DFT results

We ran DFT (PBEsol) on monoclinic TaNbMo2 (space group P2/m, no. 10) and found that its shortest center-to-vertex distance in the Ta coordination polyhedron is 2.745 Å and its longest Ta–neighbour distance in the first coordination sphere is 2.802 Å.

We ran DFT (PBEsol) on rhombohedral PtNi (space group R-3m, no. 166) and found that its magnetization M is 0.48 Bohr magnetons per atom. As measured, Ni0.5Pt0.5 (alloy, Fm-3m) has a saturation moment per atom of 0.22 μB (average moment per atom).

We ran PET-OMat-S (machine-learned potential) on ZrTiN2 (space group R-3m) (at 20 GPa) and found that its mean atomic volume is 10.2 Å3/atom.

We ran GW (G0W0 from PBE) on 3R-MoSSe (-3% biaxial strain in the (0001) plane) and found that its computed Eg (direct) is 2.175 eV.